Calculated properties

| Compound | Space group | System | experiment | Functional | Remark | Result |
|---|---|---|---|---|---|---|
| InN5Ti4 | C2 | - | - | r²SCAN | - | magnetic moment per atom 0.00 μB per atom |
| NiO6Y3 | Pbam | - | - | r2SCAN+U | - | formation enthalpy -3.13 eV atom⁻¹ |
| O5RhSr2 (100) | Pna2_1 | - | - | r²SCAN | - | E_surf 0.81 J/m2 |
| FeSi-type CrSi (111) | - | - | - | r²SCAN | - | E_surf 2.09 J/m2 |
| GaInNi2O5 | P-1 | - | - | r2SCAN+U | - | density 6.45 g/cm³; energy above the lowest-energy combination of other phases 31 meV/atom |
| hexagonal NiSe | - | - | - | HSE06 | - | calculated minimum vertical gap between the valence and conduction bands 1.73 eV |
| Cu2O3 | C2/c | - | - | r2SCAN+U | - | largest atomic magnetic moment 0.61 μ_B; μ_0M_s 0.00 T; energy of the lowest non-ferromagnetic order relative to the ferromagnetic state -50 meV per magnetic atom |
| Bi2CrS6Sb | P2_1/m | - | - | r²SCAN | the magnetic order is undecided | largest atomic magnetic moment 2.79 μ_B; μ_0M_s 0.15 T; energy of the lowest non-ferromagnetic order relative to the ferromagnetic state 0.0 meV per magnetic atom |
| VTe2 | Pnnm | - | VTe2 (C2/m): volume 24.47 Å³/atom (diffraction) | r2SCAN+rVV10 | - | mean atomic volume 26.2 Å³/atom |
| V3Se5 | P21/m | - | - | r2SCAN+rVV10 | - | magnetic moment per atom 0.62 μB per atom |
| Au2CMoO6 | P-1 | - | - | r2SCAN+rVV10 | - | formation enthalpy -1.19 eV atom⁻¹ |
| Au6MnZn | P4/mmm | - | - | r²SCAN | - | magnetic moment per atom 0.00 μB per atom |
| Cr3Mn3C | Fd-3m | double counting: fixed, bands: pbesol, kelvin: 600 | - | PBEsol+DMFT at 600 K with a fixed double counting, paramagnetic | - | paramagnetic DMFT band gap 0.0 eV; mass renormalisation factor within DMFT 2.41; DMFT electronic specific heat coefficient per formula unit 39.8 mJ/(mol K²); largest long-lived local moment along one axis in paramagnetic DMFT 1.53 μ_B; largest equal-time local moment along one axis in DMFT 2.59 μ_B |
| FeMn | R-3m | - | - | LDA | - | energy gain of noncollinear order over the lowest collinear state 43.6 meV per magnetic atom; noncollinear stabilization energy with the crystal structure held fixed 43.3 meV per magnetic atom; noncoplanar stabilization energy relative to the most stable coplanar or collinear spin configuration 12.9 meV per magnetic atom; E(trial's own order) − E(lowest order found, collinear or not) 142.0 meV per magnetic atom; ∠(Si, Sj) for the closest spins that are neither parallel nor antiparallel 109 deg; net magnetization per magnetic atom after relaxation of the spin directions 0.00 μ_B |
| Pd2Te | Ama2 | - | - | r2SCAN+rVV10 | - | density 9.63 g/cm³; energy of cohesion 4.10 eV atom⁻¹; DOS at the Fermi level 0.429 per eV per atom |
| Cd3Pr (311) | Fm-3m | - | - | r²SCAN | - | E_vac − EF 3.48 eV |